r2SCANh predicts that monoclinic K2SrCd2Te4 (space group C2/m) has a calculated min. direct gap of 2.275 eV. hybrid DFT (HSE06) predicts that tetragonal Tl3SeO4F (space group I4/mcm) has a calculated min. direct gap of 4.269 eV. M06-HF predicts that monoclinic Bi2YS4Cl (space group C2/m) (P = 0.5 GPa) has a calculated min. direct gap of 7.293 eV. hybrid DFT (HSE06) gives Ga6BAs7 (space group R3m) a calculated min. direct gap of 0.645 eV. HSE06+D3 predicts that monoclinic C4H12Al2B12Cl12 (space group P21/c) has a calculated min. direct gap of 4.510 eV. HSE12s gives tetragonal ordered PtS0.5Se0.5 (space group P-4m2) a calculated min. direct gap of 1.687 eV. hybrid DFT (HSE06) gives tetragonal Rb3TcO4 (space group I-42m) (+2% [100] uniaxial strain) a calculated min. direct gap of 2.611 eV, a ΔE vs. the undeformed cell of 1.113 meV per atom and a uniaxial normal stress (compression negative) of 0.876 GPa. TASK predicts that trigonal SnAs4Se7 (space group P-3m1) (-1.2% [11-20] uniaxial strain) has a calculated min. direct gap of 0.597 eV. hybrid DFT (HSE06) predicts that tetragonal MgIn2SiN4 (space group I-42m) ((001) in-plane biaxial strain of +2.4%, no out-of-plane cell relaxation) has a calculated min. direct gap of 2.447 eV, a hole effective mass (harmonic mean over directions) of 0.869 m_e, a ΔE vs. the undeformed cell of 15.59 meV per atom and an average in-plane stress (tensile positive) of 7.822 GPa. evGW0@r2SCAN predicts that Ti3Pt4Bi4 (space group I-42m) (+1% biaxial strain in the (100) plane) has a calculated min. direct gap of 0.994 eV. hybrid DFT (HSE06) gives Ba3ZnSe4 (space group R-3c) a calculated min. direct gap of 2.777 eV and a median energy of optical transitions of 6.525 eV. DFT (LDA) gives rhombohedral LaTlS2 (space group R-3m) (keeping the LaTlSe2 lattice) a calculated min. direct gap of 2.349 eV. BEEF-vdW predicts that triclinic BeAg2SiTeSe3 (space group P1) has a calculated min. direct gap of 1.322 eV. hybrid DFT (HSE06) predicts that monoclinic PbGe3SSe3 (space group Cm) (-2.25% strain along the [010] axis, no transverse cell relaxation) has a calculated min. direct gap of 0.802 eV, a ΔE vs. the undeformed cell of 3.732 meV per atom and a uniaxial normal stress (compression negative) of -2.202 GPa. DFT (r2SCAN) gives monoclinic MgSn5Se6 (space group C2/m) a calculated min. direct gap of 0.427 eV. GW (G0W0 from PBEsol) gives monoclinic La2Hf2O7 (space group C2/m) a calculated min. direct gap of 5.792 eV. DFT (r2SCAN) predicts that cubic Rb2AgBiBr6 (space group Fm-3m) (+2% [111] uniaxial strain) has a calculated min. direct gap of 2.692 eV. revTPSS predicts that palmierite-type Ba3Nb2O8 (space group R-3m) (+1% biaxial strain in the (0001) plane, other dimensions held) has a calculated min. direct gap of 4.791 eV. HSEsol gives 2H-CuAlO2 (space group P63/mmc) (+1.5% biaxial strain in the (10-10) plane) a calculated min. direct gap of 3.899 eV. DD-r2SCANH gives rhombohedral Na2HgSnCl6 (space group R3) a calculated min. direct gap of 3.596 eV. GLLB-SC gives post-perovskite CaPtO3 (+2.25% [100]/[010] shear strain) a calculated min. direct gap of 2.411 eV. r2SCAN+D3(BJ) predicts that trigonal ordered In0.75Ga0.25Te (space group P3m1) has a calculated min. direct gap of 0.562 eV. Experiment gives unstrained AgCd2GaS4 (Pmn21) a band gap of 2.28 eV (single crystal, 297 K, optical absorption edge). hybrid DFT (HSE06) gives orthorhombic AgCd2GaS4 (space group Pmn21) (under biaxial strain of -4.5% in the (001) plane) a calculated min. direct gap of 2.083 eV. DD-r2SCANH predicts that 3R-MoS2 (space group R3m) (+6.75% shear strain between [11-20] and [0001]) has a calculated min. direct gap of 2.275 eV. DFT (PBEsol) gives monoclinic Na5HF4 (space group C2/m) (under biaxial strain of +1% in the (010) plane) a calculated min. direct gap of 5.111 eV. hybrid DFT (HSE06) gives BaBiPO6 (space group P312) a calculated min. direct gap of 3.201 eV. DFT (PBEsol) gives trigonal Hg2Cd6S7Se (space group P3m1) a calculated min. direct gap of 0.232 eV. HSE06+D3(BJ) predicts that monoclinic C10H10Cl4N2Pt (space group C2/m) (P = 2 GPa) has a calculated min. direct gap of 2.136 eV. TASK gives monoclinic Ag2In2STe3 (space group C2) (P = 6 GPa) a calculated min. direct gap of 1.604 eV. MN12-SX predicts that C2H10N2OSe3W (space group P21/c) (on the lattice of C2H10N2OS3W) has a calculated min. direct gap of 2.824 eV. TM predicts that trigonal HfSn2PtS8 (space group P3m1) (under biaxial strain of +2.4% in the (0001) plane) has a calculated min. direct gap of 1.486 eV. DFT (r2SCAN) gives monoclinic CdCl3 (space group C2) (remark: doubtful: it relaxed to a cell whose proportions differ from the given one's by over 8%) a calculated min. direct gap of 3.034 eV.